According to revTPSS, HfZrN2 (P-6m2) (initial space group P-6m2) (remark: doubtful: it includes the strain energy of another functional's geometry) has a heat of formation of -1.83 eV per atom.
At the SevenNet-l3i5 (machine-learned potential) level, Nb3Ti4Ge4 (Immm) shows a softest optical mode frequency at q = 0 (negative if unstable) of 50.49 cm⁻¹.
At the DFT (PBEsol) level, VIrGe (P-42m) shows a DOS near E_F (about ±0.4 eV) of 0.461 states/eV per atom, a Hill shear modulus of 65.29 GPa, an isotropic Young's modulus in the Voigt–Reuss–Hill (VRH) scheme of 176.2 GPa, a C11 of 269.8 GPa, a C12 of 167.0 GPa and a C13 of 156.8 GPa.
According to LDA (VWN), Sc2AsSb (P6_3/mmc) has a DOS near E_F (about ±0.2 eV) of 0.253 states/eV per atom.
According to MS1, beta1-Cu3Al (Fm-3m) ([111] axis strained uniaxially by -0.5%) has a DOS near E_F (about ±0.2 eV) of 0.258 states/eV per atom, an avg. Fermi velocity v_F of 12.05 10⁵ m/s, a strain energy per atom of 0.597 meV atom⁻¹ and a stress along the uniaxial loading direction (positive for tension) of -1.456 GPa.
According to HSE06+D3(BJ), C54H58Si2 (P-1) (remark: doubtful: it includes the strain energy of another functional's geometry) has a heat of formation of -0.06 eV per atom.
At the DFT (PBEsol) level, 3R-LaCuO2 (+0.8% biaxial strain parallel to (10-10)) shows a strain energy per atom of 1.234 meV atom⁻¹ and a mean in-plane stress σ_∥ (positive = tensile) of 1.526 GPa.
According to r²SCAN0, Ga4Al2N5P (Cm) (external pressure of 6 GPa) has a threshold energy for strong absorption (10 per micrometer) of 5.002 eV, a 589 nm reflectivity of 15.46 %, a n at 589 nm of 2.296, an extinction coefficient at 589 nm of 0.000, a n at 193 nm of 3.056 and an extinction coefficient at 193 nm of 0.585.
At the r2SCAN meta-GGA level, Cd3HgTe4 (Pc) shows an energy per atom referenced to the I-42m atomic arrangement of -0.466 meV atom⁻¹.
At the DFT (PBEsol) level, YSc2InN4 (Pmmm) shows a Hill shear modulus of 118.1 GPa, an isotropic Young's modulus in the Voigt–Reuss–Hill (VRH) scheme of 293.7 GPa, a Hill-averaged Poisson ratio of 0.243, a longitudinal acoustic velocity (polycrystalline average) of 7.706 km/s and a transverse acoustic velocity v_T in polycrystalline form of 4.487 km/s.
According to DFT (PBEsol), D03 Fe3Ge has a total magnetic moment per atom of 1.28 Bohr magnetons per atom. When Fe3Ge (Fm-3m) is measured, the saturation moment per atom is 1.323 μB (saturation magnetisation).
At the rVV10 level, Kr (P6_3/mmc) shows a theoretical energy gap of 6.75 eV. When Kr (solid, Fm-3m) is measured, the band gap is 11.7 eV (20 K, optical absorption).
According to DFT (PBEsol), Ta4AlW5 (P4/mmm) has a bulk modulus K of 252 GPa.
At the HSE06 hybrid DFT level, Al3Ga (Pm-3m) shows an avg. Fermi velocity v_F of 14.18 10⁵ m/s, a Hill shear modulus of 11.21 GPa, an isotropic Young's modulus in the Voigt–Reuss–Hill (VRH) scheme of 31.99 GPa, a C11 of 81.15 GPa, a C12 of 69.26 GPa and a C44 of 17.10 GPa.
At the r2SCAN meta-GGA level, VCrP (P-31m) shows a theoretical density of 5.231 g/cc, an average nearest-neighbor distance ⟨d_NN⟩ of 2.200 Å, a lattice parameter along the a axis of 5.521 Å, a lattice constant c of 9.660 Å and a ⟨d⟩ from the P site to its 6 NNs of 2.322 Å.
According to DFT (PBEsol), Ag2Cd3Sn (C2/m) (at the lattice parameters of Ag2In3Sn) has a DOS near E_F (about ±0.2 eV) of 0.331 states/eV per atom.
At the TM level, In2GaAs3 (I4/mmm) shows a DOS near E_F (about ±0.2 eV) of 0.539 states/eV per atom.
According to r²SCAN+rVV10, PbGeO3 (Pmmn) has a V/N of 14.0 Å³ per atom. As measured, PbGeO3 (R-3) has a volume of 17.08 Å³/atom (293 K, diffraction).
At the rVV10 level, CO2 (P4_2/mnm) shows a C33 of 15.19 GPa, a C44 of 8.33 GPa and a Hill-averaged Poisson ratio of 0.301. In experiments on CO2 (Pa-3), the Poisson's ratio is 0.26 (80 K).
At the SevenNet-l3i5 (machine-learned potential) level, Co3Cu (Pmmn) shows a bulk modulus K of 228 GPa.
At the vdW-DF3-opt2 level, Pt5LiAg2 (I4/mmm) (remark: doubtful: it includes the strain energy of another functional's geometry) shows a heat of formation of -0.18 eV per atom.
According to DFT (PBEsol), Hf3TaSiGe (Ama2) has a heat of formation of -0.69 eV per atom.
At the DFT (PBEsol) level, LiBSe2 (I-42d) (remark: doubtful) shows a ⟨d⟩ from the Li site to its 4 NNs of 2.534 Å.
At the r²SCAN+rVV10 level, W5Te8 (C2/m) shows a theoretical energy gap of 0.00 eV.
According to PET-OMat-S (machine-learned potential), TaRhCoZn (F-43m) (remark: doubtful: the cell is unstable against strain in DFT) has a Hill shear modulus of 51.40 GPa, an isotropic Young's modulus in the Voigt–Reuss–Hill (VRH) scheme of 141.9 GPa, a C11 of 221.5 GPa, a C12 of 184.9 GPa, a C44 of 99.39 GPa and a Hill-averaged Poisson ratio of 0.380.
According to HSE06 hybrid DFT, Pb3SnHf2O9 (P4/mmm) (external pressure of 1.5 GPa) has a theoretical E_g (direct) of 3.629 eV.
At the DFT (PBEsol) level, Cs2UI6 (Fm-3m) shows a heat of formation of -1.35 eV per atom.
At the MACE-MPA-0 (machine-learned potential) level, YbPt5 (P6/mmm) ([0001] axis strained uniaxially by +2.4%) shows a strain energy per atom of 7.710 meV atom⁻¹ and a stress along the uniaxial loading direction (positive for tension) of 5.561 GPa.
At the TPSS level, LiP3O8 (C2/m) shows a heat of formation of -2.05 eV per atom.
At the r²SCAN+rVV10 level, MnSn6 (Cmcm) shows a total magnetic moment per atom of 0.52 Bohr magnetons per atom.
At the HSE06 hybrid DFT level, AgCu2AsSe4 (P-42m) shows a theoretical energy gap of 0.00 eV.
At the HSEsol level, Mo4SiGe (Pmc2_1) shows a V/N of 14.5 Å³ per atom.